Compound  Symmetry  Case  Theory  Remark  Result  measured
MgCdO2  R3m  -  HSE  doubtful: it includes the strain energy of another functional's geometry  total-energy difference E − E_R3̄m 60.78 meV/atom  -
ordered In₀.₅Al₀.₅Sb  R3m  -  optB86b-vdW  -  average volume per atom 32.6 Å3/atom  -
ZnY2O4  Fd-3m  -  r²SCAN  -  lowest Γ-point phonon frequency excluding acoustic modes (imaginary reported as negative) 45.94 cm^-1; ε_∞ (isotropic average) 3.881; directionally averaged long-wavelength refractive index 1.970; optical birefringence (extraordinary minus ordinary) 0.000  -
BaAu₂SiTe₃Se  P1  [100] axis strained uniaxially by +1.6%  HSE  without LO-TO splitting  highest phonon wavenumber at q = 0 (without LO–TO splitting) 396 cm^-1  -
PbC₂O₄  C2/c  -  r2SCAN+rVV10  -  average volume per atom 12.9 Å3/atom  -
ordered Mg₀.₅Zn₀.₅O  P4/nmm  -  DD-RSH-CAM  -  calculated lowest direct bandgap 6.029 eV  Mg0.5Zn0.5O (alloy, P63mc): band gap 4.5 eV (film)
Pb₅SnS₅Se  P3m1  +3.6% equibiaxial strain in (0001)  HSE  -  calculated energy band gap 0.34 eV  -
LaYIr4  F-43m  -  GGA-PBEsol  -  calculated energy band gap 0.00 eV  -
PdCu₄Sb  F4̄3m  +2.25% shear, axes [001] and [110]  GGA-PBEsol  without LO-TO splitting  highest phonon wavenumber at q = 0 (without LO–TO splitting) 336 cm^-1  -
ZrMnCoGe  F4̄3m  -  HSE  -  lowest Γ-point phonon frequency excluding acoustic modes (imaginary reported as negative) 201.4 cm^-1  -
SnCl₄  I4̄2m  -  r2SCAN+D3(BJ)  -  lowest Γ-point phonon frequency excluding acoustic modes (imaginary reported as negative) 63.04 cm^-1  -
zinc-blende InSb  F4̄3m  -  GGA-PBEsol  without LO-TO splitting  highest phonon wavenumber at q = 0 (without LO–TO splitting) 175 cm^-1  highest zone-centre phonon 179.6 cm⁻¹ (zincblende, 300 K, polarized micro-Raman)
ordered K₀.₅Cs₀.₅LiS  P4mm  -  r²SCAN  -  formation enthalpy -1.41 eV per atom  -
Fe3InSn2  P6/mmm  -  WC  not the ground state  formation enthalpy 0.05 eV per atom  -
Sr₂HgO₂Cl₂  C2/m  -1% equibiaxial strain in (001)  r²SCAN  -  lowest Γ-point phonon frequency excluding acoustic modes (imaginary reported as negative) 46.43 cm^-1; ε_∞ (isotropic average) 3.345; directionally averaged long-wavelength refractive index 1.829  -
Al₆PAs₄Sb  P3m1  -  GGA-PBEsol  doubtful  m_e* 0.40 m₀  -
Mo₃SSe₄Te  Cm  -  GFN1-xTB (tight binding)  doubtful: it relaxed to a cell whose proportions differ from the given one's by over 8%  m_e* 1.21 m₀  -
NaLiBF₅  C2/c  -  r²SCAN  -  largest normal-mode wavenumber at the simulation cell's Brillouin-zone center 1082 cm^-1  -
TaTiCN  Pmm2  -  GGA-PBEsol  -  calculated energy band gap 0.00 eV  -
TiNbCN  Pmm2  -  MACE-MPA-0 (machine-learned potential)  -  bulk elastic modulus 274 GPa  -
ZrAuIn₂  P4/mmm  -  HSE  -  formation enthalpy -0.44 eV per atom  -
Cd3BeS2Te2  P3m1  at 6 GPa  PET-MAD-S 1.6 (machine-learned potential)  -  average volume per atom 24.5 Å3/atom  -
Ga₃Al₂N₃P₂  R3m  -  r2SCAN+SOC  -  near-Fermi-level density of states (DOS, window half-width ≈ 0.2 eV) 0.056 states/eV per atom  -
V₃S₃SeTe₂  Cm  using the Mo₃S₃SeTe₂ cell parameters  r²SCAN  -  magnetization M 0.33 μB/atom  -
AcLuO₂Se  C2/m  -  r²SCAN  -  harmonic mean of the directional hole effective masses 1.157 m₀; largest normal-mode wavenumber at the simulation cell's Brillouin-zone center 511.6 cm^-1; mixing enthalpy with respect to P3̄m1 Ac₂O₂Se and P3̄m1 Lu₂O₂Se 73.84 meV/atom  -
Ag3CuIn2  Pm  +2.25% shear strain between [001] and [010]  PBEsol+D3(BJ)  -  calculated energy band gap 0.00 eV  -
AuAlSSe  I2₁2₁2₁  -  GGA-PBEsol  doubtful  ε_∞ (isotropic average) 9.085; directionally averaged long-wavelength refractive index 3.014  -
Sc₃Ti₃In₂  Amm2  -  BEEF-vdW  -  near-Fermi-level density of states (DOS, window half-width ≈ 0.2 eV) 1.387 states/eV per atom; spin polarisation near the Fermi level -26.54 %; highest spin moment of any atom 0.455 μ_B  -
Hf₃TaC₄  Cmmm  -  HSE  -  average volume per atom 12.1 Å3/atom  -
LuInGa  P6̄m2  -  GGA-PBEsol  -  bulk elastic modulus 74 GPa  -
L12 TiPd₃  Pm3̄m  -  HSE  without LO-TO splitting  highest phonon wavenumber at q = 0 (without LO–TO splitting) 219 cm^-1  -
ordered MgS₀.₈Te₀.₂  I4̄m2  +0.75% equibiaxial strain in (001)  r²SCAN  -  calculated energy band gap 2.32 eV  -